DFT results

With HSE06, we obtain for rhombohedral Ga₃AlO₆ (No. 148) an energy of formation of -2.23 eV/atom.

With r²SCAN, we obtain for trigonal MgSb₄Te₇ (No. 164) a volume of 33.0 Å³/atom.

With r2SCAN+rVV10, we obtain for orthorhombic Ag₂SnSe₂S (No. 36) a density of 5.58 g/cm³, an energy above competing phases of 39 meV/atom and a cohesive energy of 3.31 eV/atom.

With r2SCAN+rVV10, we obtain for Sn4S5 (I4/m) an energy of formation of -0.42 eV/atom.

Calculations on the (130) surface of Mo3CoB3 (Cmcm) with the study of adsorption in HSE06 (starting from r2SCAN's structures) yield an adsorption energy of H by HSE06 of -0.95 eV.

With r²SCAN, we obtain for a dilute Zr solute in hexagonal TaSi₂ a heat of solution of Zr of -1.46 eV, a heat of solution of Zr at saturation of 0.52 eV and a change of volume by one atom of Zr of 5.5 Å³.

With r²SCAN, we obtain for cubic K₅(CN₂)₃ (No. 229) a density of 2.08 g/cm³, an energy above competing phases of 67 meV/atom, a cohesive energy of 4.46 eV/atom and a states at Fermi level of 0.82 per eV per atom.

With HSE06, we obtain for orthorhombic Bi₂InNbO₇ (No. 51) (spin-unpolarized) a calculated band gap of 3.15 eV. In the lab, Bi2InNbO7 (Fd-3m) shows a band gap of 2.7 eV.

Calculations on hexagonal TaSn₂ (No. 180) with r²SCAN yield a volume of 20.6 Å³/atom. Measurements on TaSn2 (Fddd) find a volume of 22.04 Å³/atom (diffraction).

With r²SCAN, we obtain for Cu2CdGeTe4 (I-42m) a calculated least direct gap of 0.15 eV.

With r²SCAN, we obtain for hexagonal TiReB (No. 189) a density of 11.31 g/cm³, an energy above competing phases of 177 meV/atom, a cohesive energy of 6.73 eV/atom and a states at Fermi level of 0.70 per eV per atom.

Calculations on cubic TiNiZn₂ (No. 225) with r²SCAN yield a bulk modulus of 147 GPa.